When the (11$\bar{2}$0) surface of TiHf$_{2}$SiC$_{4}$ in P3m1, no. 156 (6.8-Å-thick slab) is calculated with MACE-MPA-0 (machine-learned potential), the surface energy is 1.53 J/m2. When tellurium replacing sulfur (site 4 of 4) in ZnHg$_{2}$S$_{2}$Se in Cm, no. 8 (on 1 of 12 sublattice sites) is calculated with r2SCAN+SOC (remark: doubtful: it includes the strain energy of another functional's geometry), the substitution energy is 0.59 eV. When Fe substituting for Mo (next to 2 S and 4 Se) in a sheet of NbMo3S4Se4 (16.7% Fe) is calculated with r²SCAN, the height between the outermost atoms is 3.388 Å, the mean distance from the doped site to its 6 nearest neighbours is 2.373 Å and the change in area per atom is -2.155 %. When rhodium replacing indium in Ni3Sn-type InNi$_{3}$ (on 1 of 6 sublattice sites) is calculated with r²SCAN, the density of states within about 0.4 eV of the Fermi level is 0.932 states/eV per atom and the largest spin moment on one atom is 0.812 μB. We ran r2SCAN+SOC on AuRu$_{2}$La$_{5}$ in Fmmm, no. 69 and found that its density of states within about 0.4 eV of the Fermi level is 0.866 states/eV per atom. We ran PBEsol on Ga$_{2}$Hf$_{6}$N in P$\bar{3}$m1, no. 164 and found that its formation energy is -0.65 eV/atom. When InCs$_{2}$Cl$_{5}$ in I4mm, no. 107 is calculated with SG4, the bulk modulus is 8 GPa. When PbCdRb$_{2}$ in Cmcm, no. 63 is calculated with HSE06, the density is 4.621 g/cm³, the mean distance to the nearest neighbour is 3.403 Å, the lattice constant a is 11.62 Å, the lattice constant b is 8.855 Å, the lattice constant c is 6.855 Å and the mean distance from Rb to its 15 nearest neighbours is 4.245 Å. We ran HSE06 on arsenic replacing selenium (site 1 of 2) in Zn$_{5}$MgSe$_{4}$Te$_{2}$ in P31m, no. 157 (on 1 of 12 sublattice sites) and found that its theoretical widest gap near the Fermi level is 2.233 eV and its theoretical gap between filled and empty levels is 0.000 eV. We ran r2SCAN+rVV10+SOC on Pb$_{3}$Li$_{8}$ in C2/m, no. 12 and found that its volume is 18.4 Å³/atom. As measured, Pb3Li8 (R-3m) has a volume of 19.03 Å³/atom (diffraction). We ran PBEsol on Au$_{2}$MgCa in P4/mmm, no. 123 and found that its lowest optical phonon at the zone centre (negative if imaginary) is 63.53 cm⁻¹. We ran PBEsol on Mo$_{2}$V$_{2}$C$_{3}$ in C2/m, no. 12 and found that its volume is 10.4 Å³/atom.